Computed values

monoclinic Mn₄OsGa (C2/m, monoclinic); optPBE-vdW (remark: doubtful); near-Fermi-level density of states (DOS, window half-width ≈ 0.2 eV): 0.914 states/eV per atom; electron spin polarization in an energy window around E_F: 7.35 %; largest local spin magnetic moment μ_spin: 2.288 μB
Ru8Ge (I4/mmm); OFR2; near-Fermi-level density of states (DOS, window half-width ≈ 0.2 eV): 0.876 states/eV per atom
tetragonal Co₂CuAl₃ (P4/mmm, tetragonal), (100)-plane biaxial strain: +1.5%; BEEF-vdW; near-Fermi-level density of states (DOS, window half-width ≈ 0.2 eV): 0.455 states/eV per atom; E_strained − E_unstrained: 4.109 meV per atom; average in-plane normal stress (+ tensile, − compressive): 3.515 GPa
L21 TiCo₂Al, +3% strain applied along the [001] axis; LDA+SOC; near-Fermi-level density of states (DOS, window half-width ≈ 0.2 eV): 0.863 states/eV per atom; largest local spin magnetic moment μ_spin: 0.009 μB [lab value: unstrained TiCo2Al (Fm-3m): ordered moment 0.35 μB (for Co)]
monoclinic FeSi (P2₁/c, monoclinic); PBEsol+SOC; near-Fermi-level density of states (DOS, window half-width ≈ 0.2 eV): 0.830 states/eV per atom; largest local spin magnetic moment μ_spin: 0.859 μB; magnitude of the largest atomic orbital magnetic moment: 0.026 μB
tetragonal CoSn₂ (I4/mcm, tetragonal); LDA; near-Fermi-level density of states (DOS, window half-width ≈ 0.2 eV): 0.506 states/eV per atom
rhombohedral Sc₄RhCo₂Hg (R3̄m, rhombohedral); HSE06; near-Fermi-level density of states (DOS, window half-width ≈ 0.2 eV): 0.384 states/eV per atom; electron spin polarization in an energy window around E_F: 6.84 %; largest local spin magnetic moment μ_spin: 1.817 μB
tetragonal FeNi₄Zn₃ (P4/mmm, tetragonal), (001)-plane biaxial strain: -1%; r2SCAN; near-Fermi-level density of states (DOS, window half-width ≈ 0.2 eV): 0.486 states/eV per atom; electron spin polarization in an energy window around E_F: -36.02 %; largest local spin magnetic moment μ_spin: 2.988 μB